First-principles data

Task: estimate the r2SCAN meta-GGA result for Al2O7SiSr2 (No. 4).
Answer: ΔHf -3.33 eV/atom
Experiment gives Al2O7SiSr2 (P-421m) a formation enthalpy of -941.83 kcal/mol (298 K).

Q: What does r2SCAN meta-GGA give for Ca4CdTl3 (No. 139)?
A: The ΔHf is -0.50 eV/atom.

Task: estimate the r²SCAN+rVV10 result for CsPrS2 (P63/mmc).
Answer: ΔHf -2.12 eV/atom

Q: What does HSE06 hybrid DFT give for Ca3In4O9 (No. 35)?
A: The ΔHf is -1.98 eV/atom.

Task: estimate the r2SCAN meta-GGA result for CoNiSi4 (No. 123).
Answer: ΔHf -0.42 eV/atom

Task: estimate the r²SCAN+U result for CaMg14O16V (No. 123).
Answer: ΔHf -2.96 eV/atom

Task: estimate the DFT (PBEsol) result for HfNiGe (Pnma).
Answer: ΔHf -0.81 eV/atom

Task: estimate the HSE06 hybrid DFT result for α-lithium gallate.
Answer: ΔHf -2.05 eV/atom

Task: estimate the r2SCAN meta-GGA result for Pd6YZr (No. 123).
Answer: ΔHf -0.88 eV/atom

Q: What does r2SCAN meta-GGA give for Nb3Si (No. 82)?
A: The ΔHf is -0.45 eV/atom.

Task: estimate the r2SCAN meta-GGA result for BeSe4Zn3 (No. 215).
Answer: ΔHf -0.86 eV/atom

Task: estimate the r²SCAN+rVV10 result for Se4SnY5 (No. 87).
Answer: ΔHf -1.84 eV/atom

Task: estimate the r2SCAN meta-GGA result for In2MgSc5 (No. 123).
Answer: ΔHf -0.33 eV/atom

Q: What does HSE06 hybrid DFT give for Ni6O7 (P1)?
A: The ΔHf is -1.26 eV/atom.

Q: What does r2SCAN meta-GGA give for Ba2C6CaN6O6 (No. 148)?
A: The ΔHf is -1.38 eV/atom.

Q: What does r2SCAN meta-GGA give for AgAl6La (No. 123)?
A: The ΔHf is -0.26 eV/atom.

Q: What does r2SCAN meta-GGA give for Gd2HgO4 (No. 164)?
A: The ΔHf is -2.81 eV/atom.

Q: What does r2SCAN meta-GGA give for BiCl2NdO2 (No. 99)?
A: The ΔHf is -2.41 eV/atom.

Task: estimate the r2SCAN meta-GGA result for BaNiN (Pnma).
Answer: ΔHf -0.59 eV/atom

Task: estimate the r²SCAN+rVV10 result for Ca2N2Zr (No. 164).
Answer: ΔHf -1.41 eV/atom

Task: estimate the r2SCAN meta-GGA result for YAP (yttrium orthoaluminate).
Answer: ΔHf -3.64 eV/atom
Experiment gives YAlO3 (Pnma) a formation enthalpy of -3.7589 eV/atom (perovskite, 298 K).

Task: estimate the r2SCAN meta-GGA result for dibarium silicide (No. 62).
Answer: ΔHf -0.45 eV/atom
In the lab, it shows a formation enthalpy of -107 kJ/mol (powder, Knudsen effusion vapour pressures).

Task: estimate the HSE06+D3 result for tin sesquiselenide (No. 62).
Answer: ΔHf -0.46 eV/atom

Q: What does HSE06 hybrid DFT give for PbTe4Y2 (No. 62)?
A: The ΔHf is -1.31 eV/atom.

Q: What does r2SCAN meta-GGA give for Pb2Pt (No. 225)?
A: The ΔHf is -0.23 eV/atom.

Task: estimate the r2SCAN meta-GGA result for Ga2OY4 (No. 64) (nonmagnetic calculation).
Answer: ΔHf -1.32 eV/atom

Task: estimate the r²SCAN+rVV10 result for B2 LiMg.
Answer: ΔHf -0.05 eV/atom

Task: estimate the r²SCAN+rVV10 result for B20 GeRu.
Answer: ΔHf -0.28 eV/atom

Task: estimate the DFT (PBEsol) result for O6Sb3Sr (No. 148).
Answer: ΔHf -1.57 eV/atom

Task: estimate the r2SCAN meta-GGA result for GdIn7Pt2 (No. 139).
Answer: ΔHf -0.59 eV/atom

Task: estimate the r2SCAN meta-GGA result for BaPd2S4 (P21/m).
Answer: ΔHf -0.82 eV/atom

Task: estimate the r²SCAN+rVV10 result for BaZnSbH (P4/nmm).
Answer: ΔHf -0.70 eV/atom